When ordered Mg0.25Zn0.75S (P-43m) is calculated with PBEsol on HSE06 bands with spin–orbit coupling, the electron mobility at 300 K (mean over directions) is 358.1 cm²/(V s), the electron mobility at 300 K (in the strained plane, on average) is 358.1 cm²/(V s), the electron mobility at 300 K (normal to the strained plane) is 358.1 cm²/(V s), the hole mobility at 300 K (mean over directions) is 28.69 cm²/(V s), the hole mobility at 300 K (in the strained plane, on average) is 28.69 cm²/(V s) and the hole mobility at 300 K (normal to the strained plane) is 28.69 cm²/(V s).
When MnSnTaS6 (P3m1) is calculated with r²SCAN+rVV10, the volume is 20 Å³ per atom.
When BaLuPd2P2 (P-3m1) is calculated with revTPSS, the calculated band gap is 0.0 eV.
When AuAg2In (P4/mmm) is calculated with PET-OMAD-S (machine-learned potential), the volume is 18 Å³ per atom.
We ran optB88-vdW on HfNbRuZn (I4/mmm) and found that its energy of formation is -0.2 eV per atom.
When ScTiCo4 (F-43m) is calculated with PET-OMat-S (machine-learned potential), the volume is 13 Å³ per atom.
When Ru3Ni2Al5 (P2/m) is calculated with AM05, the density of states within about 0.2 eV of the Fermi level is 0.249 states/eV per atom.
We ran HISS on RuCo2GeSi2 (P4mm) and found that its net moment is 0.3 μB per atom.
We ran optB88-vdW on Ca2CdTe2S (Immm) and found that its mean electron mass is 0.62 electron masses.
We ran DFT (r2SCAN) on AgHg2BSe2S2 (Pmn21) and found that its volume is 22 Å³ per atom.
We ran DSH on lithium orthotantalate (Li3TaO4) (C2/m) (under biaxial strain of -2% in the (001) plane) and found that its calculated band gap is 5.3 eV. Experiment gives unstrained Li3TaO4 (alloy, Fm-3m) a band gap of 4.65 eV.
We ran DSH on ordered Mg0.25Cd0.75S0.5Se0.5 (R3m) (under biaxial strain of -2% in the (0001) plane) and found that its calculated smallest direct gap is 1.559 eV.
We ran DFT (PBEsol) on Ti2PdAg (Fm-3m) and found that its energy of formation is -0.2 eV per atom.
When tellurium trioxide (TeO3) (R-3c) (under biaxial strain of -3% in the (0001) plane) is calculated with DFT (r2SCAN), the energy relative to the unstrained cell is 11.70 meV/atom.
We ran PET-OMat-S (machine-learned potential) on CdInGaTe4 (I-4) and found that its elastic constant C44 is 17.99 GPa, its Poisson's ratio (Hill average) is 0.251, its longitudinal speed of sound in a polycrystal is 2.732 km/s, its transverse speed of sound in a polycrystal is 1.575 km/s and its elastic Debye temperature is 158.7 K.
When ZrGe4SiN8 (R3m) is calculated with DFT (PBEsol) (remark: without LO-TO splitting), the top optical phonon is 875 cm⁻¹.
We ran hybrid DFT (HSE06) on ordered KTa0.5Nb0.5O3 (Cm) and found that its calculated band gap is 3.4 eV. Measurements on KTa0.5Nb0.5O3 (alloy) find a band gap of 3.6 eV.
We ran DFT (PBEsol) on Zn2STe (I-42d) and found that its energy of formation is -0.6 eV per atom.
When Rb2Li2MgZnSe4 (C222) is calculated with GW (G0W0 from r²SCAN), the calculated band gap is 3.9 eV.
When CsNdS2 (R-3m) is calculated with r²SCAN0, the largest spin moment on one atom is 2.994 μB.
We ran SevenNet-l3i5 (machine-learned potential) on In5Ga (C2/m) and found that its energy of formation is 0.0 eV per atom.
When Hg2SeTe (R3m) is calculated with DFT (PBEsol), the volume is 32 Å³ per atom.
When BAs (Fm-3m) is calculated with PET-OMat-S (machine-learned potential), the volume is 12 Å³ per atom. In the lab, BAs (F-43m) shows a volume of 13.63 Å³/atom (diffraction).
We ran PET-OMat-S (machine-learned potential) on Hg2Cd4TeSSe4 (Cm) and found that its shear modulus (Hill average) is 14.24 GPa, its Young's modulus (Hill average) is 38.44 GPa, its highest zone-centre vibration of the computed cell is 241.9 cm⁻¹, its energy of mixing from HgCd2SSe2 and HgCd2TeSe2 in the P3m1 structure is 0.758 meV/atom, its Poisson's ratio (Hill average) is 0.349 and its longitudinal speed of sound in a polycrystal is 3.200 km/s.
We ran r²SCAN+SOC on B2 NiMn (uniaxial [001] strain of +3%) and found that its net moment is 2.4 μB per atom.
We ran MS2 on L12-ordered CrPt3 (under biaxial strain of +0.75% in the (110) plane) and found that its net moment is 0.7 μB per atom. As measured, CrPt3 (Pm-3m) has a net moment of 0.63 μB/atom (from the magnetisation, on an annealed alloy).
When yavapaiite-type BaGeP2O8 is calculated with DFT (PBEsol), the volume is 13 Å³ per atom. As measured, it has a volume of 12.95 Å³/atom (293 K, diffraction).
We ran MACE-MPA-0 (machine-learned potential) on NaBaScWO6 (F-43m) and found that its volume is 14 Å³ per atom.
We ran DFT (PBEsol) on CaRuAl2 (P4/mmm) and found that its energy of formation is -0.4 eV per atom.
When hexagonal lanthanum oxide (P-3m1) is calculated with DFT (PBEsol) (remark: without LO-TO splitting), the top optical phonon is 439 cm⁻¹. Measurements on it find a highest zone-centre phonon of 408 cm⁻¹ (single crystal, Raman spectroscopy).
When monoclinic AgCNS (sheared by +3% between the [010] and [100] axes) is calculated with DFT (PBEsol), the energy relative to the unstrained cell is 0.840 meV/atom and the shear stress is 0.514 GPa.
When Sr2TeI2 (P-3m1) (under biaxial strain of +1% in the (0001) plane) is calculated with rVV10 (remark: without LO-TO splitting), the top optical phonon is 145 cm⁻¹.